Simulation summary

Task: estimate the RPBE result for the (110) facet of HfZrO$_{4}$ (hafnium zirconate) (I4$_{1}$/a, No. 88) (thickness t = 7.1 Å).
Answer: EA 1.98 eV

Q: What does DFT (r2SCAN) give for Cd$_{2}$SO (P4/mmm, No. 123)?
A: The G$_{VRH}$ is 43.56 GPa, the isotropic Young's modulus in the Voigt–Reuss–Hill (VRH) scheme is 114.5 GPa, the mixing enthalpy with respect to Fm-3m CdO and Fm-3m CdS is 198.7 meV atom⁻¹, the isotropic Poisson ratio (VRH) is 0.314, the polycrystalline longitudinal sound velocity is 4.876 km/s and the transverse acoustic velocity v$_{T}$ in polycrystalline form is 2.539 km/s.

Q: What does DFT (PBE) give for CdZnSe$_{2}$(11-20) surface (P3m1, No. 156) (thickness t = 4.2 Å)?
A: The EA is 3.64 eV.

Task: estimate the rev-vdW-DF2 result for the (100) surface of Pd2GeSi (Pmn21) (6.9 Å film).
Answer: electronic density of states near the Fermi level (within about 0.2 eV) 0.380 states/eV per atom

Task: estimate the PBE+D3 result for Hg$_{2}$AsI(11-20) surface (R3m, No. 160) (thickness t = 9.0 Å).
Answer: calculated bandgap 1.40 eV

Task: estimate the DFT (PBE) result for Zr$_{3}$CN$_{2}$(10-10) surface (P-3m1, No. 164) (thickness t = 5.7 Å).
Answer: work function Φ 3.56 eV

Task: estimate the DFT (PBE) result for a neutral Si vacancy (V$_{Si}$) (next to 3 Mo, 5 Si and 2 W) in WMoSi$_{4}$ (Cmmm, No. 65) (simulation box of 48 atoms).
Answer: electronic density of states near the Fermi level (within about 0.4 eV) 0.245 states/eV per atom

Q: What does r2SCAN+rVV10 give for AlBr3 (C2/m)?
A: The calculated direct gap E$_{g}$,dir is 4.252 eV.

Q: What does vdW-DF-cx give for Al substituting for Ga (site 4 of 4) in Ga4TeSeS2 (P3m1) (1 in 16) (remark: doubtful: it includes the strain energy of another functional's geometry)?
A: The energy of substitution is -0.56 eV.

Task: estimate the DFT (r2SCAN) result for PtNiGe(100) surface (Pmmn, No. 59) (thickness t = 5.6 Å).
Answer: work function Φ 4.93 eV

Task: estimate the MACE-MPA-0+D3(BJ) (machine-learned potential) result for MgCdGe2P4 (I-4).
Answer: Debye temperature from elastic constants 294.1 K

Task: estimate the DFT-LDA result for β-cobalt metal(111) surface (thickness t = 8.0 Å).
Answer: net spin moment 1.62 μ_B/atom

Task: estimate the DFT (PBE) result for alpha-dititanium trioxide(0001) surface (thickness t = 7.0 Å).
Answer: mean NN distance 1.928 Å, vertical distance between the film's topmost and bottommost nuclei 5.646 Å and minimum nearest-neighbour distance 1.833 Å

Q: What does hybrid DFT (HSE06) give for brownmillerite barium indium oxide?
A: The calculated largest gap near E$_{F}$ is 2.267 eV and the calculated E$_{LUMO}$ − E$_{HOMO}$ is 2.267 eV.
Experiment gives it an optical gap of 2.94 eV (at an unstated temperature, by diffuse reflectance spectroscopy, on a polycrystal).

Q: What does DFT (r2SCAN) give for substitutional N on the B site (N$_{B}$) in MoAlB MAB phase (1 in every 10 substituted)?
A: The energy of substitution is 3.17 eV.

Task: estimate the r2SCAN+rVV10 result for neutral Si on the Sn site (Si$_{Sn}$) in SnSi$_{2}$O$_{6}$ (C2, No. 5) (simulation box of 36 atoms).
Answer: calculated largest gap near E$_{F}$ 3.874 eV and calculated E$_{LUMO}$ − E$_{HOMO}$ 3.874 eV

Q: What does hybrid DFT (HSE06) give for P-aurous bromide?
A: The calculated bandgap is 2.52 eV.

Task: estimate the hybrid DFT (HSE06) result for β-trisilicon tetranitride(0001) surface (P6$_{3}$/m, No. 176) (thickness t = 5.9 Å).
Answer: E$_{vac}$ − E$_{VBM}$ 7.01 eV

Q: What does DFT-LDA give for BeTe (beryllium telluride) (F-43m, No. 216)?
A: The calculated direct gap E$_{g}$,dir is 3.634 eV.
Experimentally, it has a smallest direct gap of 4.1 eV (zinc blende, 300 K, optical reflection).

Task: estimate the DFT (PBEsol) result for the (110) surface of β-brass (CuZn) (Pm-3m) (12.3 Å film).
Answer: work function Φ 4.74 eV

Q: What does DFT-LDA give for Ga$_{2}$Al$_{3}$As$_{4}$Sb(11-20) surface (R3m, No. 160) (thickness t = 8.3 Å) (remark: doubtful: it includes the strain energy of another functional's geometry)?
A: The surface energy γ is 0.75 J/m2.

Task: estimate the MACE-MPA-0 (machine-learned potential) result for substitutional Sb on the Te site (Sb$_{Te}$) (site 5 of 6) in Hg$_{2}$ZnTe$_{3}$ (P1, No. 1) (1 in every 12 substituted).
Answer: energy of substitution 0.78 eV

Task: estimate the DFT (PBEsol) result for a neutral Mg vacancy (V$_{Mg}$) in MgCr$_{2}$O$_{4}$ (magnesium chromite) (I4$_{1}$/amd, No. 141) (supercell size: 28 atoms, reference: pure elements).
Answer: energy of formation 5.03 eV

Task: estimate the DFT (PBE) result for substitutional Zn on the Ga site (Zn$_{Ga}$) (site 1 of 3) in InGaP$_{2}$ (P3m1, No. 156) (1 in every 9 substituted).
Answer: lattice parameter a 4.047 Å, c 19.90 Å, average distance from the dopant site to its 4 nearest neighbors 2.431 Å and ΔV$_{atom}$/V$_{atom}$ -0.352 %

Q: What does PET-OMat-S (machine-learned potential) give for Hg2SeTe (P3m1)?
A: The volume per atom is 33.9 Å³/atom.

Task: estimate the DFT (PBE) result for LaAu(010) surface (Cmcm, No. 63) (thickness t = 5.7 Å).
Answer: work function Φ 1.75 eV

Q: What does PET-OMat-S (machine-learned potential) give for the (010) facet of CaSb$_{2}$ (calcium diantimonide) (P2$_{1}$/m, No. 11) (thickness t = 8.6 Å)?
A: The surface energy γ is 0.42 J/m2.

Q: What does DFT-LDA give for CoNiO4 (P2/m)?
A: The net spin moment is 0.15 μ_B/atom.

Q: What does rev-vdW-DF2 give for a neutral Mo-on-W antisite in WMoTe4 (P-6m2) (under -1.5% of biaxial strain in the (0001) plane, 24-atom cell)?
A: The mean outward displacement of first-shell atoms from the defect site is -0.004 Å and the largest atomic shift in the host crystal is 0.006 Å.

Q: What does PET-OMat-S (machine-learned potential) give for the (0001) facet of Lu (lutecium) (P6$_{3}$/mmc, No. 194) (thickness t = 5.5 Å)?
A: The surface energy γ is 0.88 J/m2.

Q: What does RPBE give for Al$_{4}$SiO$_{8}$ (C2/m, No. 12) (remark: doubtful: it includes the strain energy of another functional's geometry)?
A: The formation energy per atom is -2.73 eV/atom.

Q: What does r2SCAN+D3(BJ) give for substitutional Cl on the S site (Cl$_{S}$) (site 1 of 4) in Zr$_{3}$PtS$_{4}$Te$_{4}$ (Pm, No. 6) (1 in every 8 substituted)?
A: The energy of substitution is -0.40 eV.